{"compound": "Cu1 Nb6 Ni1", "space_group": "I4/mmm", "method": "HISS", "calculated energy gap [eV]": 0.0}
{"compound": "NbRh", "space_group": "P21/m", "system": "(010) surface, 9.1 Å film", "method": "HSE", "calculated energy gap [eV]": 0.0, "measured": "bulk NbRh (L1_0, P4/mmm): band gap 0 eV (a metal, no gap)"}
{"compound": "V3MnIr4", "space_group": "Cmmm", "system": "Ag substituting for Ir (site 2 of 2), 1 in 16", "method": "r²SCAN", "remark": "doubtful", "ΔE_sub [eV]": 2.0}
{"compound": "Nb2Si", "space_group": "I4/mcm", "system": "(101) surface, 7.8 Å film", "method": "TASK", "electronic density of states near the Fermi level (within about 0.2 eV) [states/eV per atom]": 0.684}
{"compound": "half-Heusler ZrRuSb", "method": "MGGAC", "electronic density of states near the Fermi level (within about 0.4 eV) [states/eV per atom]": 1.088}
{"compound": "Ag1 S4 Sc5 Se4", "space_group": "Imm2", "method": "LDA", "calculated energy gap [eV]": 1.2}
{"compound": "Ca3 In1 Pt8", "space_group": "R3m", "system": "Cd substituting for In, site fraction 1/4", "method": "HSE", "electronic density of states near the Fermi level (within about 0.4 eV) [states/eV per atom]": 0.384}
{"compound": "Cs1 Te2 Ti1", "space_group": "C2/c", "method": "BEEF-vdW", "remark": "doubtful: it includes the strain energy of another functional's geometry", "formation energy from the elements [eV/atom]": -0.9}
{"compound": "Ga1 In1 S3", "space_group": "Cc", "method": "PET-OMat-S+D3(BJ) (machine-learned potential)", "formation energy from the elements [eV/atom]": -0.7}
{"compound": "C1 Si1 V2", "space_group": "P63/mmc", "system": "neutral C antisite on the Si site, 32-atom supercell", "method": "optB86b-vdW", "electronic density of states near the Fermi level (within about 0.4 eV) [states/eV per atom]": 0.602}
{"compound": "O2 Si1", "space_group": "C2", "system": "Sb substituting for Si (site 4 of 4), 25% Sb-doped", "method": "GGA-PBEsol", "net spin magnetisation per cell [μB]": 1, "largest local magnetic moment (spin contribution) [μB]": 0.218}
{"compound": "Fe1 Ru1 Si1", "space_group": "Cmcm", "system": "(1 0 0) slab, 3.8 Å slab", "method": "rVV10+SOC", "net magnetic moment μ [μB per atom]": 0.6}
{"compound": "Cu1 Hf5 Sb3", "space_group": "P63/mcm", "system": "Bi substituting for Sb, site fraction 1/12", "method": "PET-MAD-S 1.6 (machine-learned potential)", "ΔE_sub [eV]": 1.0}
{"compound": "F2 Tl1 V1", "space_group": "R-3m", "system": "(11-20) slab, 9.8 Å slab", "method": "HSE", "net magnetic moment μ [μB per atom]": 0.8}
{"compound": "A15 W3Si", "system": "Al substituting for Si, site fraction 1/8", "method": "PET-OMAD-S (machine-learned potential)", "ΔE_sub [eV]": 0.2}
{"compound": "MgCN2", "space_group": "R-3m", "method": "RS-DDH", "calculated largest Eg near the Fermi energy [eV]": 6.106, "calculated ε(lowest unoccupied) − ε(highest occupied) [eV]": 6.106}
{"compound": "In2 O7 Si2", "space_group": "Fd-3m", "system": "Ga substituting for In, site fraction 1/8", "method": "r²SCAN", "ΔE_sub [eV]": -0.3}
{"compound": "Ge1 Sn1 Te3", "space_group": "Ima2", "method": "LDA", "elastic-constant Debye temperature TD [K]": 177.1}
{"compound": "HfZrTaSe6", "space_group": "R3", "method": "r²SCAN+D3(BJ)", "formation energy from the elements [eV/atom]": -1.3}
{"compound": "Ag1 S4 Sc1 Sn1", "space_group": "Imma", "system": "Ge substituting for Sn, site fraction 1/4", "method": "r²SCAN+D3(BJ)-ATM", "remark": "doubtful", "calculated largest Eg near the Fermi energy [eV]": 0.203}
{"compound": "Sr2NiGe2", "space_group": "C2/m", "system": "neutral Sr vacancy (8-fold site), 30-atom cell", "method": "r²SCAN", "avg. 1NN radial relaxation around the defect (+ outward, − inward) [angstrom]": 0.005, "largest displacement of a host atom [angstrom]": 0.222}
{"compound": "K3 Na1 Sn2 Zn2", "space_group": "Pm", "system": "neutral vacant K site (site 3 of 3), 32-atom supercell", "method": "r²SCAN", "remark": "doubtful: the moment doesn't fit the electron count, so bands are partly filled on this k-mesh", "net spin magnetisation per cell [μB]": 0.750, "largest local magnetic moment (spin contribution) [μB]": 0.073}
{"compound": "Co1 Ir2", "space_group": "I4/mmm", "system": "(1 0 1) slab, 10.3 Å slab", "method": "HSE", "calculated energy gap [eV]": 0.0}
{"compound": "CrFe3Sb4", "space_group": "P-3m1", "system": "(10-10) surface, 6.8 Å film", "method": "r²SCAN", "remark": "doubtful", "work function [eV]": 4.7}
{"compound": "Ba3 O8 P2", "space_group": "R-3m", "system": "As substituting for P, site fraction 1/8", "method": "HSE", "calculated largest Eg near the Fermi energy [eV]": 6.939, "calculated ε(lowest unoccupied) − ε(highest occupied) [eV]": 6.939}
{"compound": "K2 O6 Sn1 Te1", "space_group": "R3", "system": "neutral vacant O site (site 2 of 2), 30-atom supercell", "method": "EV93", "calculated largest Eg near the Fermi energy [eV]": 2.343, "calculated ε(lowest unoccupied) − ε(highest occupied) [eV]": 2.343}
{"compound": "O5 Ta2", "space_group": "Pmmn", "method": "HSE12s", "calculated largest Eg near the Fermi energy [eV]": 3.985, "calculated ε(lowest unoccupied) − ε(highest occupied) [eV]": 3.985, "measured": "O5 Ta2 (Amm2): band gap 4.0 eV (powder, diffuse reflectance)"}
{"compound": "Bi2 Mn1 O6 Zn1", "space_group": "R3", "system": "Hg substituting for Zn, site fraction 1/4", "method": "TPSSh", "calculated largest Eg near the Fermi energy [eV]": 1.731, "calculated ε(lowest unoccupied) − ε(highest occupied) [eV]": 1.731, "net spin magnetisation per cell [μB]": 12, "largest local magnetic moment (spin contribution) [μB]": 2.772}
{"compound": "Rh4PtAl5", "space_group": "P4/mmm", "system": "neutral Rh vacancy (site 1 of 2), 40-atom cell, from the pure elements", "method": "r²SCAN", "formation enthalpy [eV]": 2.3}
{"compound": "Cl6 Hf1 Li2", "space_group": "R-3", "system": "freestanding sheet, 3L", "method": "HISS", "CBM depth below vacuum [eV]": 3.3}
{"compound": "ScInS3", "space_group": "P21/m", "method": "HSE06+D3", "lattice parameter a [angstrom]": 6.476, "unit cell dimension b [angstrom]": 3.848, "unit-cell edge length c [angstrom]": 10.04, "density ρ [g/cm³]": 3.439, "mean nearest-neighbor separation [angstrom]": 2.461, "angle β between the conventional lattice vectors a and c [degrees]": 98.83}
{"compound": "Au3 Bi1 In2", "space_group": "Cmcm", "system": "(0 1 0) slab, 3.8 Å slab", "method": "LDA", "remark": "doubtful: it includes the strain energy of another functional's geometry", "E_surf [J m⁻²]": 0.8}